Calculated properties

| Compound | Space group | System | Functional | Remark | Computed E_g [eV] | measured |
|---|---|---|---|---|---|---|
| tetragonal SmPt2Zn2 | P4/mmm, No. 123 | biaxially strained by +1.6% in the (110) plane, cell otherwise fixed | HSE06 hybrid DFT | - | 0.00 | - |
| triclinic ZnGa2S2TeSe | P1, No. 1 | under uniaxial strain of +1.6% in the [001] direction | HSE06 hybrid DFT | - | 2.51 | - |
| cubic Hf2Rh6C | Fm-3m, No. 225 | - | r2SCAN meta-GGA | - | 0.00 | - |
| NaInSe2 | I-42d | - | TM | doubtful: it relaxed to a cell whose proportions differ from the given one's by over 8% | 1.57 | - |
| cubic La3Cu4Ga4 | I-43m, No. 217 | - | OFR2 | - | 0.00 | - |
| Cu3Au-type Ni3In | - | - | DFT-LDA | - | 0.00 | Ni3In (P63/mmc): band gap = 0 eV (a metal, no gap) |
| tetragonal Ba2Pb4HfO8 | I4/mmm, No. 139 | at 9 gigapascals | HSE06 hybrid DFT | - | 1.69 | - |
| monoclinic WMoCr2C2 | Pm, No. 6 | - | DFT-LDA | - | 0.00 | - |
| tetragonal Na2ZnSiTe4 | I-4, No. 82 | - | B3LYP | - | 2.92 | - |
| 2H-tungsten diselenide | P6_3/mmc, No. 194 | +1.12% [11-20]/[1-100] shear strain | GFN1-xTB (tight binding) | - | 1.35 | unstrained WSe2 (2H, P63/mmc): band gap = 1.3 eV (time-resolved ARPES) |
| trigonal Fr2KI3 | P-3m1, No. 164 | P-3m1 atomic arrangement with 33% mixed pairs | CAM-B3LYP | - | 7.11 | - |
| cubic MnAu2Ga | Fm-3m, No. 225 | lattice fixed to that of MnRh2Ga | HSE06 hybrid DFT | - | 0.00 | - |